Calculated properties

crystal	space group	case	method	result	observed
Ca3Fe2O7	P21	-	r²SCAN, harmonic	lowest optical phonon at Γ (negative if imaginary) by r2SCAN 97 cm⁻¹; highest phonon at Γ without the LO shift by r2SCAN 609 cm⁻¹; lowest phonon among the waves that double the cell (negative if imaginary) by r2SCAN 57 cm⁻¹; most imaginary phonon (negative, or 0 if there is none) by r2SCAN 0 cm⁻¹; top of the phonon spectrum by r2SCAN 617 cm⁻¹; mean phonon frequency by r2SCAN 314 cm⁻¹	-
rocksalt TiC	-	-	r²SCAN, harmonic	lowest optical phonon at Γ (negative if imaginary) by r2SCAN 511 cm⁻¹; highest phonon at Γ without the LO shift by r2SCAN 511 cm⁻¹; lowest phonon among the waves that double the cell (negative if imaginary) by r2SCAN 255 cm⁻¹; most imaginary phonon (negative, or 0 if there is none) by r2SCAN 0 cm⁻¹; top of the phonon spectrum by r2SCAN 743 cm⁻¹; mean phonon frequency by r2SCAN 450 cm⁻¹	-
AlSi2C4P	I-42m	-	r²SCAN, harmonic	lowest optical phonon at Γ (negative if imaginary) by r2SCAN 364 cm⁻¹; highest phonon at Γ without the LO shift by r2SCAN 876 cm⁻¹; lowest phonon among the waves that double the cell (negative if imaginary) by r2SCAN 258 cm⁻¹; most imaginary phonon (negative, or 0 if there is none) by r2SCAN 0 cm⁻¹; top of the phonon spectrum by r2SCAN 972 cm⁻¹; mean phonon frequency by r2SCAN 592 cm⁻¹	-
AgSbO3	F-43m	-	r²SCAN, harmonic	lowest optical phonon at Γ (negative if imaginary) by r2SCAN 48 cm⁻¹; highest phonon at Γ without the LO shift by r2SCAN 825 cm⁻¹; lowest phonon among the waves that double the cell (negative if imaginary) by r2SCAN 8 cm⁻¹; most imaginary phonon (negative, or 0 if there is none) by r2SCAN 0 cm⁻¹; top of the phonon spectrum by r2SCAN 845 cm⁻¹; mean phonon frequency by r2SCAN 331 cm⁻¹	-
Pt7NiSi8	Pm	-	r²SCAN, harmonic	lowest optical phonon at Γ (negative if imaginary) by r2SCAN 21 cm⁻¹; highest phonon at Γ without the LO shift by r2SCAN 430 cm⁻¹; lowest phonon among the waves that double the cell (negative if imaginary) by r2SCAN 36 cm⁻¹; most imaginary phonon (negative, or 0 if there is none) by r2SCAN 0 cm⁻¹; top of the phonon spectrum by r2SCAN 431 cm⁻¹; mean phonon frequency by r2SCAN 211 cm⁻¹	-
Hf3Si	Pm-3n	-	r²SCAN, harmonic	lowest optical phonon at Γ (negative if imaginary) by r2SCAN 78 cm⁻¹; highest phonon at Γ without the LO shift by r2SCAN 222 cm⁻¹; lowest phonon among the waves that double the cell (negative if imaginary) by r2SCAN 48 cm⁻¹; most imaginary phonon (negative, or 0 if there is none) by r2SCAN 0 cm⁻¹; top of the phonon spectrum by r2SCAN 224 cm⁻¹; mean phonon frequency by r2SCAN 128 cm⁻¹	-
Si3BAs5	C2/m	-	r²SCAN, harmonic	lowest optical phonon at Γ (negative if imaginary) by r2SCAN 46 cm⁻¹; highest phonon at Γ without the LO shift by r2SCAN 718 cm⁻¹; lowest phonon among the waves that double the cell (negative if imaginary) by r2SCAN 13 cm⁻¹; most imaginary phonon (negative, or 0 if there is none) by r2SCAN 0 cm⁻¹; top of the phonon spectrum by r2SCAN 720 cm⁻¹; mean phonon frequency by r2SCAN 275 cm⁻¹	-
AlB2-type CaB2	-	-	r²SCAN, harmonic	lowest optical phonon at Γ (negative if imaginary) by r2SCAN 274 cm⁻¹; highest phonon at Γ without the LO shift by r2SCAN 660 cm⁻¹; lowest phonon among the waves that double the cell (negative if imaginary) by r2SCAN 159 cm⁻¹; most imaginary phonon (negative, or 0 if there is none) by r2SCAN 0 cm⁻¹; top of the phonon spectrum by r2SCAN 663 cm⁻¹; mean phonon frequency by r2SCAN 401 cm⁻¹	-
KMn3	P63/mmc	-	r²SCAN, harmonic	lowest optical phonon at Γ (negative if imaginary) by r2SCAN 32 cm⁻¹; highest phonon at Γ without the LO shift by r2SCAN 226 cm⁻¹; lowest phonon among the waves that double the cell (negative if imaginary) by r2SCAN 13 cm⁻¹; most imaginary phonon (negative, or 0 if there is none) by r2SCAN 0 cm⁻¹; top of the phonon spectrum by r2SCAN 226 cm⁻¹; mean phonon frequency by r2SCAN 118 cm⁻¹	-
L12 Ni3Ge	Pm-3m	element: Ni	r²SCAN, harmonic	lowest optical phonon at Γ (negative if imaginary) by r2SCAN 170 cm⁻¹; highest phonon at Γ without the LO shift by r2SCAN 297 cm⁻¹; lowest phonon among the waves that double the cell (negative if imaginary) by r2SCAN 92 cm⁻¹; most imaginary phonon (negative, or 0 if there is none) by r2SCAN 0 cm⁻¹; top of the phonon spectrum by r2SCAN 311 cm⁻¹; mean phonon frequency by r2SCAN 194 cm⁻¹	-
Li3PoF	Pm-3m	-	r²SCAN, harmonic	lowest optical phonon at Γ (negative if imaginary) by r2SCAN 52 cm⁻¹; highest phonon at Γ without the LO shift by r2SCAN 305 cm⁻¹; lowest phonon among the waves that double the cell (negative if imaginary) by r2SCAN -27 cm⁻¹; top of the phonon spectrum by r2SCAN 446 cm⁻¹; frequency of the octahedra's tilt by r2SCAN (negative if imaginary) 187 cm⁻¹	-
BS	P-3m1	-	r²SCAN+rVV10, harmonic	lowest optical phonon at Γ (negative if imaginary) by r2SCAN 210 cm⁻¹; highest phonon at Γ without the LO shift by r2SCAN 1045 cm⁻¹; lowest phonon among the waves that double the cell (negative if imaginary) by r2SCAN 24 cm⁻¹; most imaginary phonon (negative, or 0 if there is none) by r2SCAN 0 cm⁻¹; top of the phonon spectrum by r2SCAN 1046 cm⁻¹; mean phonon frequency by r2SCAN 503 cm⁻¹	BS (rhombohedral, gamma-GaS type, R-3m): highest zone-centre phonon 1047 cm⁻¹ (powder, 300 K, Raman spectroscopy)
Cu2MgGe	Cmcm	-	r²SCAN, harmonic	lowest optical phonon at Γ (negative if imaginary) by r2SCAN 63 cm⁻¹; highest phonon at Γ without the LO shift by r2SCAN 271 cm⁻¹; lowest phonon among the waves that double the cell (negative if imaginary) by r2SCAN 39 cm⁻¹; most imaginary phonon (negative, or 0 if there is none) by r2SCAN 0 cm⁻¹; top of the phonon spectrum by r2SCAN 271 cm⁻¹; mean phonon frequency by r2SCAN 163 cm⁻¹	-
SiB2O5	Pbam	-	r²SCAN, harmonic	lowest optical phonon at Γ (negative if imaginary) by r2SCAN 130 cm⁻¹; highest phonon at Γ without the LO shift by r2SCAN 1454 cm⁻¹; lowest phonon among the waves that double the cell (negative if imaginary) by r2SCAN 101 cm⁻¹; most imaginary phonon (negative, or 0 if there is none) by r2SCAN 0 cm⁻¹; top of the phonon spectrum by r2SCAN 1560 cm⁻¹; mean phonon frequency by r2SCAN 653 cm⁻¹	-
TiSb2	I4/mcm	element: Sb	r²SCAN+rVV10, harmonic	lowest optical phonon at Γ (negative if imaginary) by r2SCAN 84 cm⁻¹; highest phonon at Γ without the LO shift by r2SCAN 284 cm⁻¹; lowest phonon among the waves that double the cell (negative if imaginary) by r2SCAN 71 cm⁻¹; most imaginary phonon (negative, or 0 if there is none) by r2SCAN 0 cm⁻¹; top of the phonon spectrum by r2SCAN 285 cm⁻¹; mean phonon frequency by r2SCAN 157 cm⁻¹	-
Ni3Pa2Pr	Cmcm	-	r²SCAN, harmonic	lowest optical phonon at Γ (negative if imaginary) by r2SCAN 47 cm⁻¹; highest phonon at Γ without the LO shift by r2SCAN 202 cm⁻¹; lowest phonon among the waves that double the cell (negative if imaginary) by r2SCAN -51 cm⁻¹; most imaginary phonon (negative, or 0 if there is none) by r2SCAN -51 cm⁻¹; top of the phonon spectrum by r2SCAN 203 cm⁻¹	-
AlOF	P-6m2	-	r²SCAN, harmonic	lowest optical phonon at Γ (negative if imaginary) by r2SCAN 285 cm⁻¹; highest phonon at Γ without the LO shift by r2SCAN 721 cm⁻¹; lowest phonon among the waves that double the cell (negative if imaginary) by r2SCAN 126 cm⁻¹; most imaginary phonon (negative, or 0 if there is none) by r2SCAN 0 cm⁻¹; top of the phonon spectrum by r2SCAN 922 cm⁻¹; mean phonon frequency by r2SCAN 445 cm⁻¹	-
HfNa2F6	P-62m	-	r²SCAN, harmonic	lowest optical phonon at Γ (negative if imaginary) by r2SCAN 64 cm⁻¹; highest phonon at Γ without the LO shift by r2SCAN 519 cm⁻¹; lowest phonon among the waves that double the cell (negative if imaginary) by r2SCAN 52 cm⁻¹; most imaginary phonon (negative, or 0 if there is none) by r2SCAN 0 cm⁻¹; top of the phonon spectrum by r2SCAN 522 cm⁻¹; mean phonon frequency by r2SCAN 274 cm⁻¹	-
Li2Ni5TiO8	Immm	-	harmonic phonons (r²SCAN, with PBEsol+U's Born charges)	lowest optical phonon at Γ (negative if imaginary) by r2SCAN 149 cm⁻¹; highest phonon at Γ without the LO shift by r2SCAN 601 cm⁻¹; lowest phonon among the waves that double the cell (negative if imaginary) by r2SCAN 106 cm⁻¹; most imaginary phonon (negative, or 0 if there is none) by r2SCAN 0 cm⁻¹; top of the phonon spectrum by r2SCAN 641 cm⁻¹; mean phonon frequency by r2SCAN 338 cm⁻¹	-
π-LuBO3	-	-	r²SCAN, harmonic	lowest optical phonon at Γ (negative if imaginary) by r2SCAN 77 cm⁻¹; highest phonon at Γ without the LO shift by r2SCAN 1224 cm⁻¹; lowest phonon among the waves that double the cell (negative if imaginary) by r2SCAN 65 cm⁻¹; most imaginary phonon (negative, or 0 if there is none) by r2SCAN 0 cm⁻¹; top of the phonon spectrum by r2SCAN 1224 cm⁻¹; mean phonon frequency by r2SCAN 509 cm⁻¹	-
BeHf2GeTe	P-6m2	element: Ge	r²SCAN+rVV10, harmonic	lowest optical phonon at Γ (negative if imaginary) by r2SCAN 126 cm⁻¹; highest phonon at Γ without the LO shift by r2SCAN 636 cm⁻¹; lowest phonon among the waves that double the cell (negative if imaginary) by r2SCAN 54 cm⁻¹; most imaginary phonon (negative, or 0 if there is none) by r2SCAN 0 cm⁻¹; top of the phonon spectrum by r2SCAN 673 cm⁻¹; mean phonon frequency by r2SCAN 228 cm⁻¹	-
Ir2GaAl	Fm-3m	-	r²SCAN, harmonic	lowest optical phonon at Γ (negative if imaginary) by r2SCAN 149 cm⁻¹; highest phonon at Γ without the LO shift by r2SCAN 309 cm⁻¹; lowest phonon among the waves that double the cell (negative if imaginary) by r2SCAN 92 cm⁻¹; most imaginary phonon (negative, or 0 if there is none) by r2SCAN 0 cm⁻¹; top of the phonon spectrum by r2SCAN 367 cm⁻¹; mean phonon frequency by r2SCAN 187 cm⁻¹	-
TiMgSb2O8	Cmmm	-	r²SCAN, harmonic	lowest optical phonon at Γ (negative if imaginary) by r2SCAN 139 cm⁻¹; highest phonon at Γ without the LO shift by r2SCAN 802 cm⁻¹; lowest phonon among the waves that double the cell (negative if imaginary) by r2SCAN 94 cm⁻¹; most imaginary phonon (negative, or 0 if there is none) by r2SCAN 0 cm⁻¹; top of the phonon spectrum by r2SCAN 846 cm⁻¹; mean phonon frequency by r2SCAN 409 cm⁻¹	-
Ag	C2/m	-	r²SCAN, harmonic	lowest optical phonon at Γ (negative if imaginary) by r2SCAN 6 cm⁻¹; highest phonon at Γ without the LO shift by r2SCAN 177 cm⁻¹; lowest phonon among the waves that double the cell (negative if imaginary) by r2SCAN -9 cm⁻¹; most imaginary phonon (negative, or 0 if there is none) by r2SCAN -9 cm⁻¹; top of the phonon spectrum by r2SCAN 184 cm⁻¹	-
InBeCdAgTe4	I-4	-	r²SCAN, harmonic	lowest optical phonon at Γ (negative if imaginary) by r2SCAN 43 cm⁻¹; highest phonon at Γ without the LO shift by r2SCAN 425 cm⁻¹; lowest phonon among the waves that double the cell (negative if imaginary) by r2SCAN 30 cm⁻¹; most imaginary phonon (negative, or 0 if there is none) by r2SCAN 0 cm⁻¹; highest phonon by r2SCAN 433 cm⁻¹; mean phonon frequency by r2SCAN 139 cm⁻¹	-
PdRuAs6	Pn-3	-	r²SCAN, harmonic	lowest optical phonon at Γ (negative if imaginary) by r2SCAN 79 cm⁻¹; highest phonon at Γ without the LO shift by r2SCAN 287 cm⁻¹; lowest phonon among the waves that double the cell (negative if imaginary) by r2SCAN 59 cm⁻¹; most imaginary phonon (negative, or 0 if there is none) by r2SCAN 0 cm⁻¹; top of the phonon spectrum by r2SCAN 287 cm⁻¹; mean phonon frequency by r2SCAN 194 cm⁻¹	-
LuHfN2	P4/mmm	element: Hf	r²SCAN, harmonic	lowest optical phonon at Γ (negative if imaginary) by r2SCAN 149 cm⁻¹; highest phonon at Γ without the LO shift by r2SCAN 524 cm⁻¹; lowest phonon among the waves that double the cell (negative if imaginary) by r2SCAN 100 cm⁻¹; most imaginary phonon (negative, or 0 if there is none) by r2SCAN 0 cm⁻¹; top of the phonon spectrum by r2SCAN 620 cm⁻¹; mean phonon frequency by r2SCAN 313 cm⁻¹	-
Mn5Cu2LiTe8	P-4m2	-	r²SCAN, harmonic	lowest optical phonon at Γ (negative if imaginary) by r2SCAN 35 cm⁻¹; highest phonon at Γ without the LO shift by r2SCAN 307 cm⁻¹; lowest phonon among the waves that double the cell (negative if imaginary) by r2SCAN 17 cm⁻¹; most imaginary phonon (negative, or 0 if there is none) by r2SCAN 0 cm⁻¹; top of the phonon spectrum by r2SCAN 308 cm⁻¹; mean phonon frequency by r2SCAN 130 cm⁻¹	-
Ir8MgSc4Lu3	Pm-3m	-	r²SCAN, harmonic	lowest optical phonon at Γ (negative if imaginary) by r2SCAN 94 cm⁻¹; highest phonon at Γ without the LO shift by r2SCAN 317 cm⁻¹; lowest phonon among the waves that double the cell (negative if imaginary) by r2SCAN 61 cm⁻¹; most imaginary phonon (negative, or 0 if there is none) by r2SCAN 0 cm⁻¹; top of the phonon spectrum by r2SCAN 317 cm⁻¹; mean phonon frequency by r2SCAN 159 cm⁻¹	-
ordered Ni3Ge0.5Si0.5	Fm-3m	-	r²SCAN, harmonic	lowest optical phonon at Γ (negative if imaginary) by r2SCAN 78 cm⁻¹; highest phonon at Γ without the LO shift by r2SCAN 334 cm⁻¹; lowest phonon among the waves that double the cell (negative if imaginary) by r2SCAN 88 cm⁻¹; most imaginary phonon (negative, or 0 if there is none) by r2SCAN 0 cm⁻¹; top of the phonon spectrum by r2SCAN 334 cm⁻¹; mean phonon frequency by r2SCAN 213 cm⁻¹	-
half-Heusler PtMgSb	F-43m	-	r²SCAN, harmonic	lowest optical phonon at Γ (negative if imaginary) by r2SCAN 133 cm⁻¹; highest phonon at Γ without the LO shift by r2SCAN 238 cm⁻¹; lowest phonon among the waves that double the cell (negative if imaginary) by r2SCAN 58 cm⁻¹; most imaginary phonon (negative, or 0 if there is none) by r2SCAN 0 cm⁻¹; top of the phonon spectrum by r2SCAN 254 cm⁻¹; mean phonon frequency by r2SCAN 152 cm⁻¹	-
Ca5Si2N6	C2/m	-	r²SCAN, harmonic	lowest optical phonon at Γ (negative if imaginary) by r2SCAN 73 cm⁻¹; highest phonon at Γ without the LO shift by r2SCAN 846 cm⁻¹; lowest phonon among the waves that double the cell (negative if imaginary) by r2SCAN 31 cm⁻¹; most imaginary phonon (negative, or 0 if there is none) by r2SCAN 0 cm⁻¹; top of the phonon spectrum by r2SCAN 907 cm⁻¹; mean phonon frequency by r2SCAN 389 cm⁻¹	-